First-principles data

## orthorhombic YLaO₃ [Pnma, No. 62]
r2SCAN results
computed band gap: 4.97 eV

## zirconium copper germanide Zr₂CuGe₄ [Cmcm, No. 63]
r2SCAN results
volume: 17.2 A^3/atom

## yttrium zirconium nitride YZr₄N₄ [I4/m, No. 87], (001) surface
r2SCAN results
surface energy per unit area: 1.52 J m-2

## Fe-Pt-Be compound FePt₂Be [I4/mmm, No. 139], double counting: fixed, bands: pbesol, kelvin: 600
PBEsol+DMFT at 600 K with a fixed double counting results
smaller of the magnetic-ion shares of the valence and conduction band edge states in DMFT, taken as 0 when no gap exists or a wide band sets it: 0.00 %

## Li₄Ni₃CoP₄O₁₆ [Pm, No. 6]
r2SCAN+U results
magnetic moment per atom: 0.04 Bohr magnetons per atom

## famatinite Cu₃SbS₄ [I4̄2m, No. 121]
r2SCAN results
volume: 19.4 A^3/atom
expt.: volume = 19.55 Å³/atom (diffraction)

## cubic AlLaO₃
HSE06 results
computed band gap: 4.88 eV
expt.: AlLaO3 (R-3c): band gap = 5.6 eV (single crystal, optical measurement)

## iron nickel boride FeNi₂B [Pnma, No. 62]
r2SCAN results
shear modulus G: 80 GPa
Young's modulus: 214 GPa

## chalcopyrite MgSiP₂
LAK results
computed lowest direct bandgap: 2.09 eV
expt.: band gap = 2.34 eV (chalcopyrite, UV-vis-NIR transmittance)

## cubic In₂O₃
GW (G0W0@HSE06) results
computed band gap: 3.34 eV
expt.: band gap = 2.9 eV (bixbyite, direct)

## NaCaFe2Si4O12 [P1]
derived from the RPA on the spins' coupling (on r2SCAN+U's orbitals) results
remark: too small to rank the orders
RPA energy of the ferromagnetic state relative to the most stable antiparallel order: 1.1 meV per magnetic atom

## double perovskite OsLa₂LiO₆
r2SCAN results
maximum local magnetic moment: 1.33 Bohr magnetons
saturation magnetisation μ_0M_s: 0.00 T
energetic preference for ferromagnetism over the lowest-lying alternative ordering: -22 meV per magnetic atom
expt.: ordered moment = 1.81 μB (powder, for Os, 3.5 K, neutron diffraction)

## AgZn2Al [R-3m]
r2SCAN results
density: 7.12 g/cm^3
ΔE vs. competing phases: 38 meV atom⁻¹
cohesion energy: 2.35 eV atom⁻¹
total density of states (TDOS) at EF: 0.26 per eV per atom

## yttrium manganese boride YMnB₄ [Pbam, No. 55]
r2SCAN results
maximum local magnetic moment: 2.22 Bohr magnetons
saturation magnetisation μ_0M_s: 0.00 T
magnitude of the spin polarisation P at the Fermi energy: 0.00 %
energetic preference for ferromagnetism over the lowest-lying alternative ordering: -18 meV per magnetic atom

## strontium palladium antimonide SrPdSb [Pnma, No. 62]
r2SCAN+rVV10 results
volume: 24.6 A^3/atom

## barium cobalt oxide Ba₃CoO₅ [I4/mcm, No. 140]
r2SCAN+U results
B0: 78 GPa

## calcium aluminum oxide CaAl₂O₄ [P2₁, No. 4]
diffusion Monte Carlo on cohesion (with LDA's fixed nodes) results
DMC cohesive energy: 6.21 eV atom⁻¹

## titanium zinc nitride Ti₂ZnN [Cmcm, No. 63], (001) surface
r2SCAN results
surface energy per unit area: 1.80 J m-2

## zirconium titanium carbide Zr₂TiC₂ [C2/m, No. 12], (001) surface
r2SCAN results
surface energy per unit area: 2.04 J m-2

## ilmenite-type MnSnO3 [R-3], double counting: following, bands: pbesol, kelvin: 600
PBEsol+DMFT at 600 K with no U on the anions, paramagnetic results
paramagnetic DMFT band gap: 1.28 eV
largest persistent on-site moment along one axis in the paramagnetic DMFT solution: 4.81 Bohr magnetons
largest DMFT instantaneous local moment m_inst along the spin quantisation axis: 4.83 Bohr magnetons

## lithium iron aluminum oxide Li₄Fe₃AlO₈ [P4̄m2, No. 115]
HSE06 results
density: 4.18 g/cm^3
ΔE vs. competing phases: 24 meV atom⁻¹

## D022 Al₃Ta(101) surface
r2SCAN results
work function: 4.39 eV
expt.: Al3Ta (phase not stated): work function = 3 eV (1500 K, approximate)

## α-Rh₂O₃
r2SCAN results
computed band gap: 0.98 eV
expt.: band gap = 1.4 eV (I)

## K2Zn3F8 [C2/m]
r2SCAN results
density: 3.59 g/cm^3
ΔE vs. competing phases: 47 meV atom⁻¹
cohesion energy: 3.74 eV atom⁻¹